Simulation summary

A 2D sheet of IrO2 (iridium dioxide) was studied in DFT (r2SCAN), where its formation enthalpy equals -0.62 eV/atom.
NiO (space group F-43m) was studied in rigid-ion Morse (force field), where its cell volume per atom equals 11.9 A^3/atom. Experimentally, NiO (Fm-3m) has a volume of 9.08 Å³/atom (diffraction).